Simulation summary

| formula | symmetry | system | experiment | theory | remark | result |
|---|---|---|---|---|---|---|
| Ti5Ru3 | - | (110) film, about 9 Å thick, with Mn for the outermost Ru | - | DFT (PBEsol) | - | average nearest-neighbor distance ⟨d$_{NN}$⟩ 2.460 Å; height difference Δz between the highest and lowest atoms 6.330 Å; first-neighbor distance from a substitutional site to the film's host atoms 2.414 Å |
| LiAs | P21/c | (001) surface, 9.4 Å film | - | hybrid DFT (HSE06) | - | EA 2.8 eV |
| WMoS2Se2 | P-6m2 | neutral O interstitial, 36-atom cell | WMoS2Se2 (alloy, P63/mmc): optical gap 1.74 eV (nanostructure, UV-Vis absorbance) | HSE06+D3 | doubtful: the cells may differ in a second way, such as a distortion that only some of them made, so their differences needn't come from the stated change | calculated width of the largest electronic gap close to E$_{F}$ 0.620 eV; calculated gap between the highest occupied and lowest unoccupied levels 0.620 eV |
| GeHfSi$_{2}$TiV | Pmmn, #59 | - | - | TM | - | volume 15 Å3/atom |
| Ba$_{2}$CoMn$_{2}$NiP$_{4}$ | C222, #21 | - | - | PBEsol+DMFT | - | max. long-lived d moment (PM state) 0.459 μ_B; max. instantaneous d moment 2.029 μ_B; quasiparticle mass enhancement 1.377 |
| CaMg14Hf | P4/mmm | neutral Mg vacancy (site 2 of 5), 32-atom cell | - | DFT (r2SCAN) | - | density of states within about 0.4 eV of the Fermi energy 0.549 states/eV per atom |
| Zr4CoAg | P4/mcc | (101) surface, 8.3 Å film | - | EAM (force field) | - | surface energy 1.6 J m⁻² |
| honeycomb IrLi$_{2}$O$_{3}$ | - | (010) face, t$_{film}$ = 4.2 Å | bulk IrLi2O3 (C2/m): band gap 0.34 eV (optical conductivity onset) | DFT (PBEsol) | - | calculated bandgap energy 0.0 eV |